Simulation summary

crystal & symmetry & system & method & remark & result & experiment \\
\hline
Ba₂RhTaO₆ & No. 225 & - & LDA & - & νH 0.274; longitudinal sound speed in the polycrystalline material 6.366 km s⁻¹; speed of sound (shear waves, polycrystal) 3.554 km s⁻¹; elastic Debye temperature θD 504.2 K & - \\
Ca₃N₂ & No. 164 & (101̄0) in-plane biaxial strain of +2.4% & HSE06 & without LO-TO splitting & highest-frequency Γ mode without LO–TO splitting 431 cm-1 & - \\
InBSb2 & P-4m2 & -1% uniaxial strain along [100] & AM05 & - & calculated band gap Eg 0.0 eV & - \\
Ba₂Zn₂Al & No. 71 & constrained to the Sr₂Zn₂Al lattice & PBEsol & without LO-TO splitting & highest-frequency Γ mode without LO–TO splitting 275 cm-1 & - \\
Sc₃Cu₂Zn & No. 123 & - & LDA & - & DOS within ~0.2 eV of EF 0.786 states/eV per atom & - \\
Cu₂CdGeSe₂Te₂ & No. 5 & - & HSE06 & - & calculated direct band gap 0.745 eV; mh* (harmonic average over directions) 0.208 mₑ & - \\
Mg2Pd3Sn & C2/m & - & PBEsol & - & DOS within ~0.4 eV of EF 0.361 states/eV per atom & - \\
Mg₂Co₃Ga & No. 166 & - & r2SCAN & - & magnetic moment 0.7 μ_B/atom & - \\
Ta₃Ir₂In₃ & No. 189 & - & vdW-DF-cx & - & DOS within ~0.2 eV of EF 0.551 states/eV per atom & - \\
bixbyite In₂O₃ & No. 206 & (001) in-plane biaxial strain of -1.2% & r2SCAN & - & lowest zone-centre optic mode frequency (negative when imaginary) 97.12 cm-1; orientationally averaged electronic relative permittivity εr,∞ 4.282; mean long-wavelength refractive index 2.069 & unstrained In2O3 (Ia-3): electronic permittivity = 4.5, refractive index = 2.1 \\
Sc₃HfN₄ & No. 65 & - & PBEsol & without LO-TO splitting & highest-frequency Γ mode without LO–TO splitting 635 cm-1 & - \\
LuAt₃ & No. 63 & - & r2SCAN+rVV10 & doubtful: it includes the strain energy of another functional's geometry & formation energy from the elements -1.5 eV atom⁻¹ & - \\
Cs₂GaCl₅ & No. 107 & - & PET-OMat-S (machine-learned potential) & - & formation energy from the elements -1.8 eV atom⁻¹ & - \\
MnGa2Se4 & I-4 & -3.6% biaxial strain in the (001) plane, other dimensions held & PBEsol & - & calculated band gap Eg 0.4 eV & unstrained MnGa2Se4 (defective chalcopyrite, I-4): band gap = 2.67 eV (single crystal, 0 K, temperature-dependent optical absorption) \\
LaIrPt & Imma & - & HSEsol & - & cell volume per atom 19 A^3/atom & - \\
Cs₂GeCl₅I & No. 107 & biaxially strained by +1.5% in the (110) plane, cell otherwise fixed & PET-OMAD-S (machine-learned potential) & - & energy relative to the unstrained structure 0.949 meV per atom; mean biaxial stress (tension positive) 0.313 GPa & - \\
Zn4Te3Se & P-43m & - & PBEsol & - & birefringence n∥ − n⊥ relative to the optic axis 0.000 & - \\
Hf₃NbC₂N₂ & No. 187 & - & SG4 & - & formation energy from the elements -1.2 eV atom⁻¹ & - \\
HgGaCl₄ & No. 2 & - & PET-MAD-S 1.6+D3(BJ) (machine-learned potential) & - & cell volume per atom 27 A^3/atom & - \\
Ti₂AuC & No. 160 & - & PET-OMAD-S (machine-learned potential) & - & lowest zone-centre optic mode frequency (negative when imaginary) 92.32 cm-1 & - \\
Fe₄Ga₃ & No. 139 & - & MS-PBEl & - & magnetic moment 1.4 μ_B/atom & - \\
Y₆In₂O & No. 225 & - & LDA & - & formation energy from the elements -1.1 eV atom⁻¹ & - \\
Sn₃Se₂I₂ & No. 12 & - & rVV10 & - & mh* (harmonic average over directions) 0.267 mₑ & - \\
SrAl₂Se₄ & No. 125 & - & r2SCAN & - & electron effective mass 0.42 mₑ & - \\
NaGaPH & No. 156 & - & PBEsol & - & elastic stiffness constant C33 39.26 GPa; elastic stiffness constant C44 20.39 GPa; νH 0.215; longitudinal sound speed in the polycrystalline material 5.013 km s⁻¹; speed of sound (shear waves, polycrystal) 3.020 km s⁻¹; elastic Debye temperature θD 386.2 K & - \\
ordered MgS₀.₅Te₀.₅ & No. 156 & -3% axial strain in the [0001] direction & HSE06 & - & calculated direct band gap 2.547 eV; energy relative to the unstrained structure 4.114 meV per atom; longitudinal stress in uniaxial tension (+) or compression (−) -1.510 GPa & - \\
Li₂Ba₂ZrSe₄S & No. 8 & - & PET-OMat-S (machine-learned potential) & - & formation energy from the elements -1.6 eV atom⁻¹ & - \\
PbSiO₄ & No. 13 & - & PBE0 & - & calculated band gap Eg 2.9 eV & - \\
GaAl₃N₃As & No. 156 & - & rVV10 & without LO-TO splitting & highest-frequency Γ mode without LO–TO splitting 758 cm-1 & - \\
LaLuO₃ & No. 31 & - & r2SCAN+D3(BJ)-ATM & - & electron effective mass 0.69 mₑ & - \\
ordered TiPtGe₀.₅Si₀.₅ & No. 115 & - & PBEsol & - & cell volume per atom 17 A^3/atom & - \\
alpha-NaAlO2 & R-3m & - & HSE06 & - & median optical transition energy 14.35 eV & - \\